Simulation summary

1. In$_5$GaAsBi$_5$ (Pmm2): PET-OMat-S (machine-learned potential) (remark: doubtful: it includes the strain energy of another functional's geometry) formation energy per atom 0.1 eV per atom
2. CdZnTe2 (P-4m2): PET-OMAD-S (machine-learned potential) compression modulus 43 GPa
3. In2Ga3AlP6 (Cm): PET-OMat-S (machine-learned potential) (remark: without LO-TO splitting) highest-frequency Γ mode without LO–TO splitting 418 cm-1
4. SiGe3N4O2 (P1), +0.8% uniaxial strain along [010]: PBE0@PBE computed lowest direct bandgap 5.305 eV
5. Li$_3$Bi intermetallic (P6$_3$/mmc), ε_[0001] = -1.6%, uniaxial: PBE0 computed lowest direct bandgap 2.189 eV
6. yttrium lutetium oxide (YLuO$_3$) (R32): HSE06@PBE computed band gap E$_g$ 6.1 eV
7. strontium titanium oxide (SrTiO$_3$) (P4mm), P = 3 GPa: GGA-PBEsol (remark: doubtful) d$_{min}$(Ti–first shell) 1.923 angstrom
8. B3 AlP, ε_[110] = -1.6%, uniaxial: PBEsol+D3 computed lowest direct bandgap 3.413 eV; vs experiment: unstrained AlP (zincblende, F-43m): smallest direct gap = 3.62 eV (300 K, excitonic gap, photoluminescence)
9. Fe$_7$Sn$_4$ intermetallic (P$\bar{6}$m2): GGA-PBE near-Fermi-level density of states (DOS, window half-width ≈ 0.4 eV) 0.880 states/eV per atom, DOS spin polarization near E$_F$ -48.71 %, maximum site-projected spin moment 2.517 Bohr magnetons
10. lanthanum lutetium oxide (LaLuO$_3$) (P$\bar{3}$m1): GGA-PBEsol (remark: without LO-TO splitting) highest-frequency Γ mode without LO–TO splitting 544 cm-1
11. BaSiF6 (P2/m): revPBE (remark: doubtful: it includes the strain energy of another functional's geometry) formation energy per atom -2.4 eV per atom; vs experiment: BaSiF6 (R-3m): formation enthalpy = -2894 kJ/mol (298 K)
12. indium gallium sulfide (InGaS$_2$), nanosheet, at the lattice parameters of InGaSe$_2$: HSE06@PBE (remark: doubtful) electron affinity 4.6 eV
13. titanium tungsten nitride (TiWN) (P31m): PET-MAD-S 1.6 (machine-learned potential) elastic stiffness c44 123.5 GPa
14. B2 IrAl: GGA-PBE compression modulus 231 GPa
15. indium gallium aluminum oxide (InGa$_2$AlO$_6$) (R3), ε_[1$\bar{1}$00] = -0.5%, uniaxial: GGA-PBEsol effective mass of electrons 0.24 m_0
16. safflorite (CoAs$_2$) (Pnnm): DFT-LDA volume 15 A^3/atom; vs experiment: CoAs2 (P21/c): volume = 15.42 Å³/atom (diffraction)
17. Na$_6$Se$_2$O$_8$FCl (Fm$\bar{3}$m), at the lattice parameters of Na$_6$S$_2$O$_8$FCl: GGA-PBEsol ⟨d$_{NN}$⟩ 1.945 angstrom, ⟨d$_{NN}$⟩ (Se site, 4-fold coordination) 1.651 angstrom
18. sodium lithium iron phosphide (NaLiFe$_2$P$_2$) (P4mm), (001)-plane biaxial strain: +1%, cell clamped out of plane: SCAN near-Fermi-level density of states (DOS, window half-width ≈ 0.2 eV) 0.393 states/eV per atom
19. LiPt$_2$Sn intermetallic (P6$_3$/mmc), biaxially strained by -0.75% in the (0001) plane: MACE-MPA-0 (machine-learned potential) elastic strain energy 1.246 meV per atom, mean in-plane normal stress in the tension-positive convention -1.463 GPa
20. sodium lithium telluride (NaLiTe$_2$) (P6$_3$/mmc), biaxially strained by +1.5% in the (0001) plane: GGA-PBEsol out-of-plane strain ε$_⊥$ for the (0001) orientation -0.364 %
21. Mn2FePtNi4 (Pmm2), +3% biaxial strain in the (010) plane: GGA-PBEsol unit cell dimension a 3.681 angstrom, b 3.452 angstrom, lattice constant c 7.370 angstrom, mass density 10.56 g/cc, ⟨d$_{NN}$⟩ 2.485 angstrom, d$_{min}$(Fe–first shell) 2.455 angstrom
22. manganese chromium oxide (MnCr$_2$O$_4$) (F$\bar{4}$3m), biaxially strained by +1% in the (001) plane: GGA-PBEsol net spin moment 0.9 μB per atom; vs experiment: MnCr2O4 (Fd-3m): net moment = 0.157 μB/atom (roughly, in a non-collinear spiral order, at 5 K, from magnetisation curves, on a powder)
23. sodium yttrium copper sulfide (NaY$_2$CuS$_4$) (Cmcm), ε_[001] = -0.75%, uniaxial: GGA-PBEsol volume 21 A^3/atom
24. ruthenium molybdenum silicide (Ru$_2$MoSi$_6$) (Immm): GGA-PBEsol (remark: doubtful: it includes the strain energy of another functional's geometry) formation energy per atom -0.4 eV per atom
25. copper silver chloride (CuAg$_3$Cl$_4$) (P$\bar{4}$3m): PET-OMat-S (machine-learned potential) (remark: without LO-TO splitting) highest-frequency Γ mode without LO–TO splitting 218 cm-1
26. molybdenum cobalt silicide (MoCoSi) (Amm2): PET-OMAD-S (machine-learned potential) volume 12 A^3/atom
27. Rb2KVF6 (Fm-3m), -2.4% uniaxial strain along [111]: WC net spin moment 0.2 μB per atom
28. copper chloride (CuCl$_2$) (P4/mmm): r2SCAN meta-GGA mean Fermi velocity ⟨v$_F$⟩ 4.760 10⁵ m/s
29. Fe$_3$CoPt$_3$Ni$_5$ intermetallic (Pmmm): EAM (force field) volume 12 A^3/atom
30. barium strontium titanium oxide (BaSrTi$_2$O$_6$) (P4/mmm): GW (G0W0@PBE) computed band gap E$_g$ 3.2 eV; vs experiment: BaSrTi2O6 (alloy, Pm-3m): band gap = 3.46 eV (film, optical absorption edge)
31. PdAu intermetallic (R$\bar{3}$m): GGA-PBE (remark: doubtful) near-Fermi-level density of states (DOS, window half-width ≈ 0.2 eV) 0.638 states/eV per atom
32. scandium indium nitride (Sc$_2$InN$_3$) (P$\bar{3}$m1), ε_[0001] = -1%, uniaxial: r2SCAN meta-GGA effective mass of electrons 0.55 m_0